DFT results

formula, space group, method, result, observed
3R-CuYO2, -, HSE06, calculated band gap 3.92 eV, CuYO2 (phase not stated): optical gap 3.5 eV
TiZrPb2O6, "R3m, #160", "a calculation of effective masses (r2SCAN on HSE06's structure, without spin-orbit coupling)", "hole mass in the lightest direction 0.66 mₑ; hole mass in the heaviest direction 0.80 mₑ; holes' distance to the next band at their edge 0.51 eV; electrons' least distance to the next band, among the states near their edge 0.00 eV; holes' least distance to the next band, among the states near their edge 0.41 eV", -
SrCdAsH, P3m1, "r2SCAN, of the electrons alone, at long wavelengths", refractive index 2.959; birefringence 0.338, -
ZnSrO2, "Pnma, #62", "a calculation of effective masses (r2SCAN on HSE06's structure, without spin-orbit coupling)", "hole mass in the lightest direction 0.90 mₑ; hole mass in the heaviest direction 29.91 mₑ; holes' distance to the next band at their edge 0.01 eV; electrons' least distance to the next band, among the states near their edge 1.27 eV; holes' least distance to the next band, among the states near their edge 0.00 eV", -
PdMgF6, "R-3, #148", PBEsol, calculated band gap 1.93 eV, -
HfBa2Se2S2, "I4/mmm, #139", r2SCAN+rVV10, formation energy -2.22 eV/atom, -
Ba2ZrTiO6, Fm-3m, HSE06, calculated band gap 3.89 eV, "Ba2ZrTiO6 (alloy, Pm-3m): band gap 3.3 eV (diffuse reflectance)"
alpha-PbO2, Pbcn, HSE06, calculated band gap 0.30 eV, "PbO2 (β, P42/mnm): optical gap 1.7 eV"
GeSe2O6, "P21/c, #14", r2SCAN, density 4.26 g/cm³; energy above competing phases -48 meV/atom; cohesive energy 4.01 eV/atom, "density 4.336 g/cm³ (α, monoclinic, single crystal, X-ray density from lattice parameters)"
SmThB4C4, P4/m, "PBEsol, at 300 K with vibrations", volume at 300 K with vibrations by PBEsol 10.78 Å³ per atom, -
half-Heusler IrHfSb, -, r2SCAN+rVV10, "lowest optical vibration at Γ 166 cm⁻¹; highest vibration at Γ, with the longitudinal shift 208 cm⁻¹", -
Zr3CTe, "Cmcm, #63", PBEsol, density 7.51 g/cm³; states at Fermi level 0.36 per eV per atom, -
PbTlBaH, "P3m1, #156", HSE06, density 8.01 g/cm³; energy above competing phases 69 meV/atom, -
TaBaN2, "P4/nmm, #129", r2SCAN, net magnetic moment 0.11 μB/atom, -
PdNiSrAs2, "I4/mmm, #139", r2SCAN+rVV10, highest plasma frequency of any direction 4.30 eV; difference between the highest and the lowest plasma frequency 2.33 eV, -
dolomite (CaMgC2O6), -, r2SCAN, "highest vibration at Γ, without the longitudinal shift 1453 cm⁻¹; strongest Raman line between 120 and 400 cm⁻¹ 307 cm⁻¹; scattering efficiency of the strongest Raman line between 120 and 400 cm⁻¹ 24.7 10⁻⁹ per cm and steradian; scattering efficiency of all the Raman lines between 120 and 400 cm⁻¹, longitudinal ones aside 39.9 10⁻⁹ per cm and steradian; share of the strongest Raman line between 120 and 400 cm⁻¹ in the spectrum's area 28 %", "highest zone-centre phonon 1441 cm⁻¹ (295 K, Raman)"